Within PBE, the PtCoGe2(100) surface (Pmn2_1, No. 31) (d_slab = 5.4 Å) is found to have an electronic density of states near the Fermi level (within about 0.2 eV) of 0.708 states/eV per atom.

Within rSCAN, In substituting for Mo (InMo) in a sheet of ordered W0.5Mo0.5S2 (+1% in-plane biaxial strain, 25% In doping) is found to have an ionization energy of 5.75 eV.

Within PBE, neutral antisite Be on the Co sublattice (BeCo) in B2 CoBe (cell size N_atoms = 32) (remark: doubtful: the average over energy may be far from the value at the Fermi level itself, and can even change the other way) is found to have an electronic density of states near the Fermi level (within about 0.4 eV) of 0.814 states/eV per atom and a spin polarisation of the electronic states near the Fermi level of -34.56 %.

The neutral Si vacancy (VSi) (site 2 of 2) in ordered Hf0.5Zr0.5SiO4 (I-4m2, No. 119) (36-atom supercell, referenced to the pure elements) was studied in PBEsol (remark: doubtful: it includes the strain energy of another functional's geometry), where its formation energy E_f equals 15.12 eV.

the SnCs2Br2I4(110) surface (Imm2, No. 44) (d_slab = 19.8 Å) was studied in PBEsol, where its CBM depth below vacuum equals 5.23 eV.

GaAlO3 (Cm) was studied in PBE, where its unit-cell edge length a equals 12.23 angstrom, its cell length b equals 3.012 angstrom, its c equals 5.774 angstrom, its volumetric mass density equals 4.654 g/cm3, its mean distance to the closest neighbouring atom equals 1.843 angstrom and its angle between the a and c axes of the conventional cell equals 103.7 degrees.

The (10-10) surface of Li2MgAg4Zn (R-3m) (3.9 Å film) was studied in PBE, where its E_vac − E_F equals 3.48 eV.

Within PBEsol, a neutral N vacancy (next to 4 Sc and 2 Y) in ScYN2 (P4/mmm) (32-atom cell) is found to have a calculated energy separation between the highest filled and lowest empty states of 0.000 eV.

Within PBEsol+D3(BJ), the zinc-blende BP(110) surface (d_slab = 11.3 Å) is found to have a CBM depth below vacuum of 5.43 eV.

Within LDA, MnNiP (P-62m) is found to have an electronic density of states near the Fermi level (within about 0.4 eV) of 0.777 states/eV per atom, a spin polarisation of the electronic states near the Fermi level of -31.82 % and a largest atomic spin magnetic moment of 1.975 μB.

Within PET-MAD-S 1.6 (machine-learned potential), ordered Mg0.5Zn0.25Hg0.25S0.25Te0.75 (Pmm2, No. 25) is found to have an E_form of -0.81 eV per atom.

Within rVV10, a neutral Se-on-Te antisite (site 2 of 7) in W4SeTe7 (Pm) (24-atom cell, from the pure elements) is found to have a formation energy E_f of -0.67 eV.

zircon-type BTaO4 was studied in MACE-MPA-0+D3(BJ) (machine-learned potential), where its volume per atom equals 8.9 Å³/atom. When it is measured, the volume is 8.82 Å³/atom (diffraction).

full-Heusler SnCo2V was studied in PW91, where its electronic density of states near the Fermi level (within about 0.2 eV) equals 1.083 states/eV per atom, its average electron speed at the Fermi level equals 1.505 10⁵ m/s, its spin polarisation of the electronic states near the Fermi level equals 62.22 % and its largest atomic spin magnetic moment equals 1.028 μB.

Within SevenNet-l3i5 (machine-learned potential), As substituting for N (site 1 of 6) in In5AlN6 (P3m1) (1 in 18) is found to have a substitutional energy of 1.42 eV.

Within PBEsol, the ordered Hg0.5Zn0.5Se0.5Te0.5(11-20) surface (R3m, No. 160) (d_slab = 4.3 Å) is found to have a CBM depth below vacuum of 3.78 eV.